Calculated properties

| Crystal | Space group | Case | Method | Remark | Result | measured |
|---|---|---|---|---|---|---|
| Cs2 Ge1 O12 Te3 | R-3m | - | HSE | - | heat of formation -1.28 eV/atom | - |
| C1 F1 N1 S1 Sn1 | Pnma | - | r²SCAN+rVV10 | - | mean atomic volume 19.4 A^3/atom | - |
| Sr2(O2)F2 | C2/m | - | r²SCAN+rVV10 | - | mean atomic volume 15.5 A^3/atom | - |
| Ge1 Li1 O5 Ta1 | C2/c | - | HSE | - | magnetic moment per atom 0.00 Bohr magnetons per atom | - |
| In23 Se28 | Cm | - | r²SCAN+rVV10 | - | elongation of the Wulff shape 1.04; equilibrium morphology flatness 1.29; largest {hkl} Wulff area fraction 26 %; weighted surface energy γ̄ (Wulff shape) 0.41 J/m^2; formation energy at a particle size of 5 nm -0.554 eV/atom; Wadell sphericity of the Wulff polyhedron 0.90 | - |
| 2H-WSe2 | P63/mmc | - | r²SCAN+rVV10 | - | G-modulus 38 GPa; E-modulus 92 GPa | WSe2 (P63/mmc): Young's modulus 258.6 GPa (monolayer) |
| Fe1 Mg1 O10 Ti4 | Amm2 | - | r²SCAN+U | - | theoretical density 3.89 g/cm³; energy above the lowest-energy combination of other phases 1 meV atom⁻¹ | Mg0.5Fe0.5Ti2O5 (alloy, pseudobrookite, Cmcm): density 3.904 g/cm³ (X-ray) |
| ZnSc2O4 spinel | - | - | r²SCAN+rVV10 | - | heat of formation -3.23 eV/atom | - |
| Hg3ZnS4 | P-43m | (110) surface | r²SCAN+rVV10 | - | semilocal ionization energy 5.95 eV; depth of the conduction band minimum below the vacuum level in semilocal DFT 5.55 eV | - |
| Pt1 Si2 Ti2 | P4/mbm | - | r²SCAN | - | mean atomic volume 14.7 A^3/atom | - |
| Ba1 Li2 S2 | P-3m1 | - | an estimate of Ce³⁺'s light (r²SCAN+U ΔSCF and a learned potential's force constants, scaled to measurement) | - | estimated E_em (Ce³⁺, 5d→4f) 2.62 eV | - |
| Ga3 Ru1 | P42/mnm | - | the study of doping limits (r²SCAN+rVV10, against HSE06's band edges) | - | p-type pinning level E_pin − E_VBM -0.02 eV; n-type doping limit (E_CBM − E_F) -0.54 eV | - |
| Ba2 Cr1 Mo1 O6 | Fm-3m | - | r²SCAN | - | maximum local magnetic moment 2.26 μ_B; saturation magnetization 0.18 T; magnitude of the spin polarization at the Fermi level 100 %; energetic preference for ferromagnetism over the lowest-lying alternative ordering 128 meV per magnetic atom | - |
| N1 Sn1 Zr3 | Pm-3m | (111) facet | r²SCAN | - | surface formation energy 1.32 J/m^2 | - |
| Ag2CdSiSeS3 | Cm | (110) surface | r²SCAN | - | surface formation energy 0.44 J/m^2 | - |
| Cl6 Cs2 Si1 | Fm-3m | - | HSE | - | calculated E_g 4.61 eV | - |
| Hf4 N6 Y1 | C2/m | (10-1) facet | r²SCAN | - | work function Φ 2.20 eV | - |
| ordered Cd0.8Zn0.2S | R3m | - | a search for surface states (r²SCAN+rVV10) | - | calculated band gap narrowing due to unoccupied surface states 0.00 eV; calculated extension of filled surface states into the gap from the valence band edge 0.00 eV; calculated part of the energy gap E_g taken up by surface states 0.00 eV | - |
| In2 K3 Te4 | Pnnm | (021) facet | r²SCAN | - | surface formation energy 0.18 J/m^2 | - |
| Y4P3S | I4/mmm | (100) surface | r²SCAN | - | work function Φ 3.17 eV | - |
| Ba2 Cl1 Cu1 O2 | R-3m | - | derived from HSE06, and from the study of self-trapping (r²SCAN, with the carrier's self-interaction removed), with any spin-orbit correction | - | calculated band gap (including any spin-orbit correction) minus the self-trapped hole level depth 2.76 eV | - |
| rock-salt ZrN | - | - | r²SCAN | - | weighted surface energy γ̄ (Wulff shape) 1.624 J/m^2; largest {hkl} Wulff area fraction 93 %; equilibrium morphology flatness 1; elongation of the Wulff shape 1; Wadell sphericity of the Wulff polyhedron 0.82; formation energy at a particle size of 5 nm -1.759 eV/atom | - |
| Mg2 P2 Se6 | R-3 | - | r²SCAN+rVV10 | - | barrier height for layer gliding 1.37 meV/Å^2; interlayer sliding barrier (at the harder gap if there are two) 1.37 meV/Å^2 | - |
| Ba1 Ge2 Li2 Mg2 | R-3m | (01-15) facet | r²SCAN+rVV10 | - | surface formation energy 0.81 J/m^2 | - |
| HgSnF6 | R-3 | temperature: 300 | self-consistent phonons (a learned potential corrected by r²SCAN+rVV10, on DFT's structure as the potential relaxed it when warm) | - | lowest static mode wavenumber in the superlattice at 300 K from SCPH using an r2SCAN-corrected machine-learned force field 19 cm⁻¹; static-limit frequency of the lowest-lying mode that doubles the unit cell, from SCPH at 300 K with a machine-learned potential corrected to the r2SCAN level 23 cm⁻¹; static frequency of the lowest-lying zone-centre optic mode at 300 K by SCPH with an interatomic potential corrected to the r2SCAN level 83 cm⁻¹; lowest optical ω_static(Γ), if polar (SCPH, 300 K, r2SCAN-corrected MLP) 83 cm⁻¹; lattice anharmonicity σ for thermal plus zero-point displacements at 300 K by SCPH with an r2SCAN-corrected machine-learning force field 0.30; SCPH volume V at T = 300 K with an interatomic potential corrected to the r2SCAN level 14.74 A^3/atom | - |
| Mo1 O4 Zn1 | P2/c | - | the study of doping limits (r²SCAN, against HSE06's band edges) | - | n-type doping limit (E_CBM − E_F) -0.15 eV; p-type pinning level E_pin − E_VBM 1.73 eV; doping limit (lesser of n-type and p-type) -0.15 eV | - |
| Bi3 In1 S6 | R3m | - | r²SCAN | - | hydrogenic acceptor level depth E_A − E_V 18.0 meV; acceptor Bohr radius 10.8 Å; hydrogenic donor binding energy 6.6 meV; hydrogenic donor radius 32.5 Å; effective static dielectric constant seen by a point charge 37.0 | - |
| Ag2 Cd1 Ge1 S4 | Pc | - | r²SCAN+rVV10 | - | compression modulus 61 GPa | - |
| Au1 Bi1 Pd2 | P4/mmm | (101) facet | r²SCAN+rVV10 | perhaps lowered by a distortion | surface formation energy 0.91 J/m^2 | - |
| Ca2 La2 Mg1 O12 Ti3 | P1 | - | r²SCAN | - | theoretical density 5.08 g/cm³; energy above the lowest-energy combination of other phases 14 meV atom⁻¹; crystal binding energy relative to isolated atoms 6.59 eV/atom | - |
| Cr8 F48 Hf1 Mo7 | R-3 | - | r²SCAN+U | - | G-modulus 28 GPa; E-modulus 64 GPa | - |
| Mn1 Pd4 | I4/m | - | r²SCAN | - | elongation of the Wulff shape 1; equilibrium morphology flatness 1; weighted surface energy γ̄ (Wulff shape) 1.566 J/m^2; formation energy at a particle size of 5 nm -0.104 eV/atom; Wadell sphericity of the Wulff polyhedron 0.92 | - |